First-principles data

r2SCAN gives CdSiN2 (P3m1) (at 3 GPa) a volume per atom of 12 A^3/atom. mBJ predicts that barium titanium oxide (BaTiO3) (Pm-3m) (on the lattice of PbTiO3) has a computed minimum direct band gap of 2.903 eV. Measurements on unstrained BaTiO3 (Pm-3m) find a band gap of 3.41 eV (thermal gap from high-temperature equilibrium conductivity (above 600 C), conductivity minimum vs PO2). WC predicts that L21 Rh2MnSn has a computed E_gap of 0.0 eV. r2SCAN predicts that Li3Ga (Fm-3m) has a volume per atom of 16 A^3/atom. PBE gives GeBiSbTe4 (P2) (+1.2% biaxial strain in the (001) plane) a volume per atom of 34 A^3/atom. PBE gives Fe2Ni (P-3m1) (-1.2% biaxial strain in the (0001) plane) a net magnetic moment μ of 1.9 μB/atom. LDA predicts that bcc wolfram has a stiffness matrix element C44 of 151.3 GPa, a Poisson's ratio (Voigt–Reuss–Hill average) of 0.295, a polycrystalline longitudinal elastic wave velocity v_l of 5.264 km/s, a transverse wave speed c_T in a polycrystalline solid of 2.841 km/s and a Debye temperature derived from elastic moduli of 379.8 K. Experiment gives it a C44 of 151.4 GPa (single crystal), a Poisson's ratio of 0.284 (bcc, 293 K), a longitudinal speed of sound of 5200 m/s (typical value), a transverse speed of sound of 2840 m/s (bcc) and a Debye temperature of 400 K (compiled low-temperature limit). PBE+U predicts that SrAl2TiO6 (R32) (at 5 GPa) has a direction-averaged hole mass m_h (harmonic mean) of 1.393 m0. PBEsol gives MnSnNP (P3m1) (+0.5% uniaxial strain along [1-100]) a net magnetic moment μ of 0.5 μB/atom. PBEsol predicts that AuCuSn8 (C222) (remark: doubtful: the k-mesh, or the interpolation on it, may be too coarse) has a volume per atom of 24 A^3/atom. rev-vdW-DF2 predicts that Fe2PCl (P4mm) (-2% uniaxial strain along [110]) has an electronic density of states near the Fermi level (within about 0.2 eV) of 0.633 states/eV per atom, an average Fermi velocity of 2.381 10⁵ m/s, a spin polarisation near the Fermi level of -22.91 %, a maximum spin magnetic moment on a single atom of 2.069 μ_B, a ΔE vs. the undeformed cell of 3.833 meV/atom and a σ_uniaxial (tensile > 0) of -3.706 GPa. r2SCAN gives PbSi7C8 (P3m1) a volume per atom of 11 A^3/atom.